Compound, Space group, System, Theory, Remark, V/N [A^3/atom], expt.
Hf3TaBi2As2, #156, -, r2SCAN, -, 21.9, -
CdBi2S4, #166, +1.5% uniaxial strain parallel to [1-100], PBEsol+D3(BJ), -, 22.8, -
americium dioxide, #225, +0.75% biaxial strain parallel to (001), HSE06, -, 12.9, unstrained AmO2 (Fm-3m): volume 12.95 Å³/atom (diffraction)
TaFe6Zn, #123, -, PBEsol, -, 11.9, -
Ru2P2SeS, #2, "P-1-ordered, unlike-pair fraction 64%", PBEsol, -, 15.4, -
TaMo2W3Al2, #5, -0.5% biaxial strain parallel to (001), PBEsol, -, 15.3, -
bilayer nickelate La326, -, +2.4% biaxial strain parallel to (001), PBEsol, -, 13.8, "unstrained La3Ni2O6 (I4/mmm): volume 13.83 Å³/atom (298 K, diffraction)"
Ca2RuZnO6, I4/m, -, r2SCAN, -, 11.4, -
Pt7Co, #225, -, HSE06, doubtful, 14.9, -
Zr2NiGeSi, #12, -, r2SCAN, -, 16.4, -
AgPd2Zn, #225, Fm-3m starting geometry, LDA, -, 14.3, -
PtPd3Ni2Si3, Amm2, -, PBEsol, -, 13.0, -
NbIrCo, #194, -, SevenNet-l3i5 (machine-learned potential), -, 14.3, -
ReSSe, P63mc, -, rev-vdW-DF2, -, 18.5, -
Ti5Ni3, #123, +2.4% biaxial strain parallel to (001), r2SCAN, -, 14.4, -
silicon diselenide, #194, -, r²SCAN+D3(BJ), doubtful: it relaxed to a cell whose proportions differ from the given one's by over 8%, 21.0, SiSe2 (Ibam): volume 28.25 Å³/atom (diffraction)
NbW7, #123, pressure: 16 GPa, PBEsol, -, 15.1, -
Ta2WGe2, #127, -, SOGGA, -, 15.8, -
CdS, R3m, -, r2SCAN, -, 25.5, CdS (F-43m): volume 24.81 Å³/atom (diffraction)
CsMnVF6, #162, -, SevenNet-0 (machine-learned potential), -, 20.3, -
MnFePtNi, #99, pressure: 6 GPa, PBEsol, not the ground state, 12.4, -
B2 NiTi, Pm-3m, at 16 GPa, r²SCAN-L, -, 12.4, NiTi (P21/m) at ambient pressure: volume 13.64 Å³/atom (diffraction)
ordered Sn0.5Ge0.5, #194, -, GFN1-xTB (tight binding), doubtful: it relaxed to a cell whose proportions differ from the given one's by over 8%, 21.4, -
Mo4SSe3Te4, Cm, at 6 GPa, r²SCAN+rVV10, -, 20.7, -